Calculated properties

| formula | symmetry | system | functional | remark | result | measured |
|---|---|---|---|---|---|---|
| YAgAs | P63/mmc | - | MACE-MPA-0 (machine-learned potential) | - | bulk modulus B 82 GPa | - |
| Al$_3$GaP$_2$Sb$_2$ | R3m | - | B3PW91 | - | calculated VBM–CBM gap 0.92 eV | - |
| V$_3$WZr$_2$ | R$\bar{3}$m | - | r2SCAN+rVV10+SOC | - | average volume per atom 16.8 Å3/atom | - |
| CaCu$_4$Zn$_2$ | I4/mmm | - | r2SCAN meta-GGA | - | average volume per atom 14.6 Å3/atom | - |
| AgBa$_2$CuGe$_6$ | Amm2 | - | r2SCAN meta-GGA | without LO-TO splitting | highest Γ-point phonon frequency 204 cm⁻¹ | - |
| C$_2$GeNb$_4$Zn | P$\bar{6}$m2 | - | DFT (PBEsol) | - | resistivity ρ at 300 K 64.8 μΩ-cm | - |
| Ga3Al4P6Sb | R3m | - | PET-MAD-S 1.6 (machine-learned potential) | - | bulk modulus B 75 GPa | - |
| CNTaW | P$\bar{6}$m2 | - | DFT (PBEsol) | - | elastic stiffness constant C$_{33}$ 843.9 GPa; elastic stiffness constant C$_{44}$ 250.5 GPa; Voigt-Reuss-Hill Poisson ratio ν$_{VRH}$ 0.227; longitudinal acoustic velocity (polycrystalline average) 6.733 km s⁻¹; transverse wave speed c$_T$ in a polycrystalline solid 4.003 km s⁻¹; elastic-constant Debye temperature T$_D$ 602.0 K | - |
| Al$_2$BiIn$_2$P$_3$ | Amm2 | - | PET-OMat-S (machine-learned potential) | - | bulk modulus B 56 GPa | - |
| GaIn$_2$N$_6$Sc$_3$ | P3m1 | - | r2SCAN meta-GGA | - | ΔH$_f$ -1.05 eV/atom | - |
| Cd2ZnSe3 | I-4m2 | at 6 GPa | DFT (PBEsol) | - | frequency of the lowest Γ-point optical mode (negative values denote imaginary frequencies) 22.11 cm⁻¹; orientation-averaged phonon thermal conductivity at 300 K 1.629 W/(m K); κ$_{ph}$(300 K) perpendicular to the c axis 1.861 W/(m K); orientation-averaged phonon thermal conductivity at 300 K for isotopically pure material 1.641 W/(m K) | Cd2ZnSe3 (alloy, P63mc) at ambient pressure: thermal conductivity 2.449 W/(m K) (295 K, photopyroelectric diffusivity and effusivity) |
| Al$_2$GaSiSr | I4mm | - | HSE06 hybrid DFT | without LO-TO splitting | highest Γ-point phonon frequency 325 cm⁻¹ | - |